Computed values

formula, symmetry, case, measured, theory, result
Hf3Sn2S5Se5, P3m1, -, -, r2SCAN+D3(BJ), length of lattice vector a 3.710 Å; c lattice constant 30.36 Å; density 6.094 g/cm^3; mean nearest-neighbour distance 2.608 Å
FePdPtTa, #119, +1% biaxial strain in the (001) plane, -, DFT-r2SCAN, length of lattice vector a 3.895 Å; c lattice constant 7.871 Å; density 14.97 g/cm^3; mean nearest-neighbour distance 2.754 Å; shortest bond length from Fe to its first coordination sphere 2.754 Å; distance from iron to the furthest atom in its first coordination sphere 2.769 Å
In₅P₄Sb, #8, -, -, DFT-r2SCAN, length of lattice vector a 14.14 Å; b-axis length 4.268 Å; c lattice constant 10.45 Å; density 4.964 g/cm^3; mean nearest-neighbour distance 2.582 Å; conventional-cell β 119.6 degrees
BRh₆Ti₂, #225, -, "a = 7.819 Å (single crystal, single-crystal structure refinement)", DFT-r2SCAN, length of lattice vector a 7.835 Å; density 9.997 g/cm^3; mean nearest-neighbour distance 2.189 Å
AsNbSi, #129, -3% biaxial strain in the (110) plane, "unstrained AsNbSi (P4/nmm): a = 3.491, c = 7.899 Å", DFT-r2SCAN, length of lattice vector a 3.473 Å; c lattice constant 7.684 Å; density 7.025 g/cm^3; mean nearest-neighbour distance 2.539 Å; shortest bond length from Nb to its first coordination sphere 2.608 Å; distance from niobium to the furthest atom in its first coordination sphere 2.741 Å
GaAl2N3, P63mc, -0.5% biaxial strain in the (0001) plane, -, DFT-r2SCAN, length of lattice vector a 3.116 Å; c lattice constant 15.21 Å; density 4.303 g/cm^3; mean nearest-neighbour distance 1.897 Å; shortest bond length from Al to its first coordination sphere 1.891 Å; distance from aluminum to the furthest atom in its first coordination sphere 1.894 Å
AgAu₂ISe₃Te, #8, +1.5% uniaxial strain along [001], -, DFT-r2SCAN, length of lattice vector a 9.882 Å; b-axis length 8.414 Å; c lattice constant 5.719 Å; density 7.020 g/cm^3; mean nearest-neighbour distance 2.555 Å; shortest bond length from Au to its first coordination sphere 2.461 Å
BeZn2Te3, P3m1, -, -, DFT-r2SCAN, length of lattice vector a 4.219 Å; c lattice constant 10.35 Å; density 5.436 g/cm^3; mean nearest-neighbour distance 2.546 Å
BaGaSi, #187, -, -, DFT-r2SCAN, length of lattice vector a 4.233 Å; c lattice constant 5.169 Å; density 4.869 g/cm^3; mean nearest-neighbour distance 2.815 Å; mean bond length at the Ba site for 12-fold coordination 3.557 Å
chalcostibite copper antimony disulfide, #62, +3% uniaxial strain along [100], "CuSbS2 (Pnma): a = 6.016, b = 3.797, c = 14.499 Å (powder XRD, on the paper's own axes); unstrained CuSbS2 (chalcostibite, Pnma): density = 4.95 g/cm³", DFT-r2SCAN, length of lattice vector a 6.265 Å; b-axis length 3.776 Å; c lattice constant 14.45 Å; density 4.846 g/cm^3; mean nearest-neighbour distance 2.338 Å; shortest bond length from Cu to its first coordination sphere 2.293 Å
Au₃Br₆CsK₂, #12, -, -, DFT-r2SCAN, length of lattice vector a 9.367 Å; b-axis length 16.21 Å; density 3.679 g/cm^3; mean nearest-neighbour distance 2.657 Å; conventional-cell β 112.0 degrees
Ca₄O₅Sr, #12, -, -, DFT-r2SCAN, length of lattice vector a 11.43 Å; b-axis length 3.440 Å; c lattice constant 8.451 Å; density 3.765 g/cm^3; mean nearest-neighbour distance 2.378 Å; conventional-cell β 119.5 degrees
CoPrSi, #129, -, "a = 4.035, c = 6.934 Å (PbFCl type)", DFT-PBEsol, length of lattice vector a 3.942 Å; c lattice constant 6.746 Å; density 7.219 g/cm^3; mean nearest-neighbour distance 2.521 Å
zinc-blende mercury selenide, -, -3% biaxial strain in the (111) plane, "unstrained HgSe (F-43m): a = 6.08 Å; unstrained HgSe (zincblende, F-43m): density = 8.27 g/cm³", DFT-r2SCAN, length of lattice vector a 6.130 Å; density 8.079 g/cm^3; mean nearest-neighbour distance 2.646 Å; shortest bond length from Hg to its first coordination sphere 2.646 Å; distance from mercury to the furthest atom in its first coordination sphere 2.661 Å; lattice strain perpendicular to the (111) planes 2.856 %
BCa₂Ir, #160, -, -, DFT-r2SCAN, length of lattice vector a 3.671 Å; c lattice constant 23.24 Å; density 5.200 g/cm^3; mean nearest-neighbour distance 2.555 Å
Cd₂Pb₄Se₃Te₃, #8, -, -, DFT-PBEsol, length of lattice vector a 14.30 Å; b-axis length 4.347 Å; c lattice constant 12.22 Å; density 8.081 g/cm^3; mean nearest-neighbour distance 2.962 Å; conventional-cell β 115.1 degrees
chalcopyrite AgInSe2, I-42d, -, "a = 6.102, c = 11.69 Å (chalcopyrite, 298 K), density = 5.81 g/cm³ (chalcopyrite, X-ray)", DFT-PBEsol, length of lattice vector a 6.061 Å; c lattice constant 11.88 Å; density 5.791 g/cm^3; mean nearest-neighbour distance 2.607 Å; minimum nearest-neighbour distance for Ag 2.606 Å
AlHfIrMg, #216, -, -, DFT-r2SCAN, length of lattice vector a 6.388 Å; density 10.76 g/cm^3; mean nearest-neighbour distance 2.766 Å
SnSe₂ (tin diselenide), #43, -, "SnSe2 (trigonal, P-3m1): density = 6.01 g/cm³", DFT-PBEsol, length of lattice vector a 13.28 Å; b-axis length 24.83 Å; c lattice constant 7.363 Å; density 4.541 g/cm^3; mean nearest-neighbour distance 2.547 Å; mean bond length at the Sn site for 4-fold coordination 2.550 Å
YZrGe, P4/nmm, -, -, DFT-r2SCAN, length of lattice vector a 4.194 Å; c lattice constant 7.920 Å; density 6.024 g/cm^3; mean nearest-neighbour distance 2.983 Å
AlNbNiRu, #119, at 2 GPa, -, DFT-r2SCAN, length of lattice vector a 4.006 Å; c lattice constant 6.914 Å; density 8.370 g/cm^3; mean nearest-neighbour distance 2.646 Å; shortest bond length from Ni to its first coordination sphere 2.646 Å; distance from nickel to the furthest atom in its first coordination sphere 2.833 Å
SiHF₃ (trifluorosilane), #36, at 3 GPa, -, HSE06+D3, length of lattice vector a 5.441 Å; b-axis length 5.623 Å; c lattice constant 7.804 Å; density 2.395 g/cm^3; mean nearest-neighbour distance 1.525 Å; shortest bond length from H to its first coordination sphere 1.445 Å
Te₄TiZr, #10, -1.2% biaxial strain in the (100) plane, "Te4TiZr (P2/m): c = 6.55 Å (X-ray diffraction, on the paper's own axes)", r2SCAN+D3(BJ), length of lattice vector a 6.652 Å; b-axis length 3.840 Å; c lattice constant 6.656 Å; density 6.343 g/cm^3; mean nearest-neighbour distance 2.797 Å; shortest bond length from Te to its first coordination sphere 2.778 Å
GaIn₃P₃Sb, #25, -, -, DFT-r2SCAN, length of lattice vector a 4.198 Å; b-axis length 8.457 Å; c lattice constant 5.922 Å; density 4.966 g/cm^3; mean nearest-neighbour distance 2.514 Å
Ca₂IN, #194, at 1 GPa, -, DFT-r2SCAN, length of lattice vector a 3.785 Å; c lattice constant 14.41 Å; density 4.106 g/cm^3; mean nearest-neighbour distance 2.680 Å; shortest bond length from I to its first coordination sphere 3.256 Å; distance from iodine to the furthest atom in its first coordination sphere 3.256 Å
Fe2P-type GePd₂, -, -3% biaxial strain in the (0001) plane, "unstrained GePd2 (Fe2P type, P-62m): density = 10.69 g/cm³ (X-ray density); unstrained GePd2 (Fe2P type, P-62m): a = 6.673, c = 3.386 Å", DFT-r2SCAN, length of lattice vector a 6.474 Å; c lattice constant 3.690 Å; density 10.62 g/cm^3; mean nearest-neighbour distance 2.485 Å; shortest bond length from Pd to its first coordination sphere 2.425 Å; distance from palladium to the furthest atom in its first coordination sphere 2.924 Å
BaBi₂S₄, #166, -, -, r2SCAN+rVV10, length of lattice vector a 4.154 Å; c lattice constant 39.04 Å; density 5.837 g/cm^3; mean nearest-neighbour distance 2.878 Å
GeRu₂SiY, #107, -, -, DFT-r2SCAN, length of lattice vector a 4.197 Å; c lattice constant 9.685 Å; density 7.625 g/cm^3; mean nearest-neighbour distance 2.530 Å
BaLu2O4, Fd-3m, -, -, DFT-r2SCAN, length of lattice vector a 9.788 Å; density 7.810 g/cm^3; mean nearest-neighbour distance 2.289 Å
Hf₂S (dihafnium sulfide), #194, +1.5% biaxial strain in the (0001) plane, "unstrained Hf2S (P63/mmc): density = 11 g/cm³ (x-ray); unstrained Hf2S (anti-2Ha-NbS2 type, P63/mmc): a = 3.37, c = 11.79 Å", DFT-r2SCAN, length of lattice vector a 3.433 Å; c lattice constant 11.63 Å; density 10.89 g/cm^3; mean nearest-neighbour distance 2.636 Å; shortest bond length from S to its first coordination sphere 2.636 Å; distance from sulfur to the furthest atom in its first coordination sphere 2.636 Å
monoclinic tungsten trioxide, #14, -3% uniaxial strain along [100], "WO3 (monoclinic, P21/c): a = 7.297, b = 7.528, c = 7.68 Å (powder, P21/n setting, XRD Rietveld refinement, on the paper's own axes); unstrained WO3 (P21/c): density = 7.3 g/cm³", DFT-r2SCAN, length of lattice vector a 7.267 Å; b-axis length 7.423 Å; c lattice constant 10.74 Å; density 7.367 g/cm^3; mean nearest-neighbour distance 1.791 Å; shortest bond length from W to its first coordination sphere 1.748 Å
GeSi₂, #119, -2.4% uniaxial strain along [001], -, DFT-r2SCAN, length of lattice vector a 3.924 Å; c lattice constant 16.10 Å; density 3.451 g/cm^3; mean nearest-neighbour distance 2.371 Å; shortest bond length from Ge to its first coordination sphere 2.385 Å; distance from germanium to the furthest atom in its first coordination sphere 2.389 Å